Q: What does DFT-PBEsol give for a sheet of CdNi2Br6 (-2% uniaxial strain in its plane, at right angles to a shortest lattice vector)?
A: The electron affinity χ is 5.2 eV.

Q: What does DFT-PBE give for SrTiPt2Ga2 (space group Imm2) (at a pressure of 2 GPa)?
A: The DOS within ~0.2 eV of E_F is 0.699 states/eV per atom.

Q: What does DFT-PBEsol give for Co2NiSi6 (space group C2/m) (atomic ordering with C2/m symmetry)?
A: The DOS within ~0.4 eV of E_F is 0.233 states/eV per atom and the energy relative to the Immm ordering is 1.182 meV atom⁻¹.

Task: estimate the SevenNet-l3i5 (machine-learned potential) result for TiIr3O8 (space group C2/m).
Answer: G_Hill 70.40 GPa and Young's modulus E in the Hill approximation 191.8 GPa

Task: estimate the DFT (LDA) result for Al2NP (space group P3m1) (at 5 GPa) (remark: without LO-TO splitting).
Answer: ω_max(Γ) 683 1/cm

Q: What does PET-OMAD-S+D3(BJ) (machine-learned potential) give for Hg2ZnTe3 (space group Imm2)?
A: The formation enthalpy is -0.1 eV per atom.

Task: estimate the DFT-PBE result for rock-salt NbN.
Answer: DOS within ~0.2 eV of E_F 0.455 states/eV per atom, average electron speed at the Fermi level 8.640 10⁵ m/s and energy per atom referenced to the WC-type structure 174.7 meV atom⁻¹

Task: estimate the DFT-PBEsol result for ordered Ga0.25Al0.75N (space group P-43m) (at a pressure of 16 GPa).
Answer: volume 10 Å³/atom

Task: estimate the DFT-r2SCAN result for a sheet of ScTeCl.
Answer: theoretical minimum direct energy gap 2.431 eV

Q: What does DFT-PBEsol give for a sheet of Bi3SbTe6?
A: The E_vac − E_VBM is 5.2 eV.

Task: estimate the TPSS result for Ga2AlAs3 (space group I-4m2) (under uniaxial strain of +3% in the [110] direction, other dimensions fixed).
Answer: energy relative to the unstrained structure 6.431 meV atom⁻¹ and σ (uniaxial, tension positive) 3.039 GPa

Task: estimate the MACE-MPA-0 (machine-learned potential) result for ordered PbCdSe0.5Te1.5 (space group Pmmm).
Answer: formation enthalpy -0.4 eV per atom

Q: What does DFT-PBE give for BaPbTiSnO6 (space group P42/mmc) (-2.4% [001] uniaxial strain)?
A: The average electron effective mass is 0.90 m_e.

Q: What does DFT-r2SCAN give for MnO2 (space group Fm-3m)?
A: The magnetization M is 1.0 μB per atom.

Task: estimate the DFT-PBEsol result for SbTe4 (space group P4/mcc) (under biaxial strain of +0.8% in the (001) plane) (remark: doubtful).
Answer: DOS within ~0.2 eV of E_F 0.403 states/eV per atom and energy relative to the unstrained structure 1.801 meV atom⁻¹

Q: What does DFT-PBEsol give for ordered Cd0.25Zn0.25Hg0.5Te (space group P-42m) (under uniaxial strain of +3% in the [001] direction, other dimensions fixed)?
A: The energy relative to the unstrained structure is 4.703 meV atom⁻¹ and the σ (uniaxial, tension positive) is 1.667 GPa.

Q: What does SevenNet-l3i5 (machine-learned potential) give for Hf2MnCo (space group I4/mmm)?
A: The volume is 16 Å³/atom.

Task: estimate the EAM (force field) result for PdCo (space group R-3m).
Answer: volume 13 Å³/atom

Q: What does DFT-PBEsol give for HfWTi2O8 (space group Pm) (+1% equibiaxial strain in (001), other strain components zero)?
A: The energy relative to the unstrained structure is 3.201 meV atom⁻¹ and the half-trace of the in-plane stress tensor (compression negative) is 4.966 GPa.

Task: estimate the DFT-r2SCAN result for In2Ge2O7 (space group Fd-3m) (under biaxial strain of +3.6% in the (001) plane) (remark: doubtful).
Answer: hole effective mass (harmonic mean over directions) 1.148 m_e and energy relative to the unstrained structure 35.30 meV atom⁻¹

Q: What does PET-OMat-S (machine-learned potential) give for Lu2NiAlO6 (space group P4/mmm) (at 4.5 GPa)?
A: The volume is 10 Å³/atom.

Task: estimate the DFT-PBE result for ordered Mg0.5Zn0.5O (space group P-4m2) (under biaxial strain of -0.5% in the (001) plane) (remark: without LO-TO splitting).
Answer: ω_max(Γ) 517 1/cm

Task: estimate the MACE-MPA-0 (machine-learned potential) result for Hf3Co3GeSi2 (space group P-6) (+4.5% shear deformation between [11-20] and [0001]).
Answer: energy relative to the unstrained structure 12.70 meV atom⁻¹ and shear stress τ 6.088 GPa

Q: What does DFT-PBEsol give for FeCo2NiB4 (space group Pm) (under uniaxial strain of +2% in the [010] direction, other dimensions fixed) (remark: doubtful)?
A: The DOS within ~0.2 eV of E_F is 0.201 states/eV per atom.

Task: estimate the GFN1-xTB (tight binding) result for CuAu-ordered GaP0.5As0.5 (under biaxial strain of +1% in the (001) plane).
Answer: energy relative to the unstrained structure 1.337 meV atom⁻¹ and half-trace of the in-plane stress tensor (compression negative) 0.917 GPa

Q: What does DFT-r2SCAN give for RuMnS4 (space group Cmmm) (remark: not the ground state)?
A: The DOS within ~0.2 eV of E_F is 0.553 states/eV per atom, the spin polarization P close to the Fermi level is 15.90 % and the maximum local spin moment is 3.031 Bohr magnetons.

Q: What does PBE+D3(BJ) give for WZrS4 (space group P-6m2) (under biaxial strain of -1.5% in the (0001) plane)?
A: The energy relative to the unstrained structure is 6.269 meV atom⁻¹ and the half-trace of the in-plane stress tensor (compression negative) is -3.589 GPa.

Q: What does DFT-HSE06 give for ilmenite-type ZnSnO3 (space group R-3)?
A: The theoretical minimum direct energy gap is 3.057 eV.
In the lab, it shows a band gap of 3.7 eV (powder, optical absorption).

Task: estimate the DFT-HSE06 result for orthorhombic perovskite BaTiO3 (under biaxial strain of -1.2% in the (100) plane).
Answer: theoretical bandgap 3.7 eV
In the lab, BaTiO3 (P4mm) shows a band gap of 3.3 eV (n-type).

Task: estimate the DFT-PBEsol result for Zr2Cr2WRe (space group C2/m).
Answer: lowest Γ-point phonon frequency excluding acoustic modes (imaginary reported as negative) 131.9 1/cm

Task: estimate the DFT (LDA) result for SbNbP2Cl2 (space group P-6m2) (at a pressure of 1 GPa).
Answer: DOS within ~0.2 eV of E_F 0.508 states/eV per atom

Task: estimate the DFT-PBEsol result for gamma-TiCu (space group P4/nmm).
Answer: unit-cell edge length a 3.075 Å, length of lattice vector c 5.825 Å, density 6.717 g/cm^3 and avg. NN distance r_NN 2.562 Å
As measured, TiCu (P4/nmm) has a = 3.12, c = 5.92 Å (B11). As measured, TiCu (amorphous) has a density of 6.25 g/cm³.